Calculated properties

At the r2SCAN+U level, SrV2O(PO4)2(100) (Pnma) (top layer Sr, then O, half a plane of O and P) shows a surface energy γ of 1.43 J/m².
At the r2SCAN with HSE06 band edges level, substitutional nitrogen on the sulfur site (NS) in ZnInPS (R3m) shows an ε(0/−1) − E_v of 0.05 eV and an E_c − ε(0/−1) of 1.64 eV.
At the HSE06 level, antisite magnesium on the titanium sublattice (MgTi) in Mg4TiN4 (P-1) shows an ε(0/−1) − E_v of 1.00 eV, an E_c − ε(0/−1) of 1.79 eV, an ε(−1/−2) − E_v of 1.59 eV and an E_c − ε(−1/−2) of 1.20 eV.
At the HSE06 level, substitutional carbon on the oxygen site (CO) in β-MgSO4 (8d site (0.12, 0.07, 0.34)) shows an ε(−1/−2) − E_v of 5.00 eV and an E_c − ε(−1/−2) of 2.84 eV.
At the r2SCAN+U level, CeSc3(BO3)4(10-11) (R32) (top layer 2 O, then Sc, from the bulk band edges) shows an E_vac − E_CBM of 3.11 eV.
At the HSE06 level, antisite gallium on the silver sublattice (GaAg) in AgGaSiS4 (I-4) shows an ε(+2/+1) − E_v of 1.62 eV, an E_c − ε(+2/+1) of 1.93 eV, an ε(+1/0) − E_v of 1.72 eV, an E_c − ε(+1/0) of 1.83 eV, an ε(0/−2) − E_v of 3.19 eV and an E_c − ε(0/−2) of 0.37 eV.
At the r2SCAN+rVV10 level, SrAl2Te2Se2(010) (Cccm) (top layer half a plane of Sr, then Te, from the bulk band edges) shows an E_vac − E_CBM of 1.95 eV.
According to r2SCAN, Sc on Zr's site next to Sc on Zr's site in monoclinic ZrO2 (P21/c) has a metastable ε(0/−1) − E_v of 0.66 eV and a metastable ε(−1/−2) − E_v of 0.31 eV.
At the r2SCAN level, Zr6TiBi2(11-20) (P-62m) (top layer Zr, then 2 Zr and TiBi2) shows a work function Φ of 3.42 eV.
According to r2SCAN, Mg5Ga2(010) (Ibam) (top layer half a plane of Mg, then Mg and Ga) has an azimuthally averaged tensile surface stress of 0.7 N/m.
According to r2SCAN+rVV10, Ca8Sb5Te(101) (I-4) (top layer Ca, then Te and, on the other side, top layer Sb, then Ca and Sb) has a mean E_surf of 0.87 J/m² and a half the trace of the mean surface stress tensor (tensile positive) of 0.2 N/m.
According to r2SCAN, Al on Ga's site next to a vacancy of N in wurtzite GaN (P63mc) has a lowest energy found at a separation of 3.23 Å relative to the nearest-neighbor pair (charge state +3) of -0.24 eV, a lowest energy found at a separation of 3.73 Å relative to the nearest-neighbor pair (charge state +3) of -0.28 eV, a lowest energy found at a separation of 3.74 Å relative to the nearest-neighbor pair (charge state +3) of -0.21 eV and a lowest energy found at a separation of 4.54 Å relative to the nearest-neighbor pair (charge state +3) of -0.19 eV.
At the r2SCAN with HSE06 band edges level, a vacancy on the silicon sublattice (VSi) in MgAl2SiN4 (I-42m) (remark: further charges may be stable) shows an ε(+4/+3) − E_v of 0.47 eV, an E_c − ε(+4/+3) of 4.01 eV, an ε(+3/+2) − E_v of 1.07 eV, an E_c − ε(+3/+2) of 3.41 eV, an ε(+2/−1) − E_v of 1.94 eV and an E_c − ε(+2/−1) of 2.54 eV.
According to HSE06, Mg3HgS4(100) (Pmn21) (top layer Mg2S2, then MgHgS2, from the bulk band edges) has an E_vac − E_VBM of 6.91 eV.
According to r2SCAN with HSE06 band edges, Mg on Li's site in Li3HoSb2 (P-3m1) (site 2d at 1/3 2/3 0.15, in the growth that favours it most) has a formation energy in the +1 charge state with the Fermi level at the valence band maximum of 0.34 eV and a formation energy in the 0 charge state with the Fermi level at the valence band maximum of 0.47 eV.
At the r2SCAN level, zinc-blende CdS (F-43m) shows a volume of 25.4 Å³ per atom. Measurements on it find a volume of 24.81 Å³/atom (diffraction).